{"formula": "Li5V3O8", "sg": "F222", "xc": "r²SCAN+rVV10", "highest magnetic moment on any atom [μB]": 1.11, "saturation magnetic polarisation Js [T]": 0.18, "energy change from FM to the most stable non-FM ordering [meV per magnetic atom]": -18}
{"formula": "trivanadium pentoxide", "sg": "P1̄", "xc": "r²SCAN+U", "highest magnetic moment on any atom [μB]": 1.53, "saturation magnetic polarisation Js [T]": 0.71, "energy change from FM to the most stable non-FM ordering [meV per magnetic atom]": 7.6, "lab value": "V3O5 (P2/c): ordered moment = 1.05 μB (for V, 1.5 K, neutron powder diffraction)"}
{"formula": "europium yttrium aluminum oxide (EuYAl₂O₆)", "sg": "Pmc2₁", "xc": "DFT (PBE)", "highest magnetic moment on any atom [μB]": 5.99, "saturation magnetic polarisation Js [T]": 0.66, "absolute spin polarisation at the Fermi level [%]": 100, "energy change from FM to the most stable non-FM ordering [meV per magnetic atom]": 1}
{"formula": "lanthanum cobalt chromium oxide (La₂CoCrO₆)", "sg": "P2₁/c", "xc": "HSE06 hybrid DFT", "highest magnetic moment on any atom [μB]": 2.41, "saturation magnetic polarisation Js [T]": 0.31}
{"formula": "manganese vanadium oxide (MnVO₃)", "sg": "Cc", "xc": "r²SCAN+U", "highest magnetic moment on any atom [μB]": 4.09, "saturation magnetic polarisation Js [T]": 0.00}
{"formula": "silver manganese telluride (Ag₂MnTe₃)", "sg": "Imm2", "xc": "r2SCAN meta-GGA", "highest magnetic moment on any atom [μB]": 4.01, "saturation magnetic polarisation Js [T]": 0.21, "absolute spin polarisation at the Fermi level [%]": 50, "energy change from FM to the most stable non-FM ordering [meV per magnetic atom]": 30}
{"formula": "yttrium manganese arsenide (YMnAs₂)", "sg": "P2₁/m", "xc": "r2SCAN meta-GGA", "highest magnetic moment on any atom [μB]": 3.68, "saturation magnetic polarisation Js [T]": 0.00, "absolute spin polarisation at the Fermi level [%]": 0.0, "energy change from FM to the most stable non-FM ordering [meV per magnetic atom]": -30}
{"formula": "lithium vanadium fluoride (LiVF₃)", "sg": "R3̄", "xc": "HSE06 hybrid DFT", "highest magnetic moment on any atom [μB]": 2.25, "saturation magnetic polarisation Js [T]": 0.00, "energy change from FM to the most stable non-FM ordering [meV per magnetic atom]": -90}
{"formula": "molybdenum chromium silicide (Mo₂Cr₃Si)", "sg": "P6₃/mmc", "xc": "r2SCAN meta-GGA", "remark": "the magnetic order is undecided", "highest magnetic moment on any atom [μB]": 0.26, "saturation magnetic polarisation Js [T]": 0.00, "absolute spin polarisation at the Fermi level [%]": 1, "energy change from FM to the most stable non-FM ordering [meV per magnetic atom]": 0.0}
{"formula": "Ca₃Cr₂Si₃O₁₂", "sg": "Ia3̄d", "xc": "r²SCAN+U", "highest magnetic moment on any atom [μB]": 2.46, "saturation magnetic polarisation Js [T]": 0.00, "energy change from FM to the most stable non-FM ordering [meV per magnetic atom]": -1}
{"formula": "rubidium iron chloride (RbFe₂Cl₆)", "sg": "P3m1", "xc": "r²SCAN+U", "highest magnetic moment on any atom [μB]": 4.04, "saturation magnetic polarisation Js [T]": 0.00, "energy change from FM to the most stable non-FM ordering [meV per magnetic atom]": -2}
{"formula": "zinc nickel oxide (Zn₃NiO₄)", "sg": "Cm", "xc": "r²SCAN+U", "highest magnetic moment on any atom [μB]": 1.64, "saturation magnetic polarisation Js [T]": 0.00, "energy change from FM to the most stable non-FM ordering [meV per magnetic atom]": -19.7}
{"formula": "KGd₄O₂N₃", "sg": "R3̄m", "xc": "HSE06 hybrid DFT", "highest magnetic moment on any atom [μB]": 6.94, "saturation magnetic polarisation Js [T]": 2.05, "energy change from FM to the most stable non-FM ordering [meV per magnetic atom]": 0.0}
{"formula": "chromium palladium phosphide (CrPdP)", "sg": "Pnma", "xc": "r2SCAN meta-GGA", "highest magnetic moment on any atom [μB]": 3.12, "saturation magnetic polarisation Js [T]": 0.84, "absolute spin polarisation at the Fermi level [%]": 38, "energy change from FM to the most stable non-FM ordering [meV per magnetic atom]": 95}
{"formula": "CrWO4", "sg": "C2/m", "xc": "r2SCAN meta-GGA", "highest magnetic moment on any atom [μB]": 2.34, "saturation magnetic polarisation Js [T]": 0.00, "energy change from FM to the most stable non-FM ordering [meV per magnetic atom]": -38}
{"formula": "sodium chromium vanadium fluoride (NaCrVF₆)", "sg": "R3", "xc": "r²SCAN+U", "highest magnetic moment on any atom [μB]": 2.36, "saturation magnetic polarisation Js [T]": 0.00, "energy change from FM to the most stable non-FM ordering [meV per magnetic atom]": -16}